Within DD-RSH-CAM with spin-orbit coupling, Al₅Y₃O₁₂ garnet (single point on the r2SCAN geometry) is found to have a calculated E_g (direct) of 8.09 eV. As measured, it has a band gap of 8.0 eV. Pb₅Ge₃O₁₁ (P3) was studied in SCAN, where its calculated band gap E_g equals 2.71 eV. Experiment gives it a band gap of 3.2 eV (single crystal, approximate).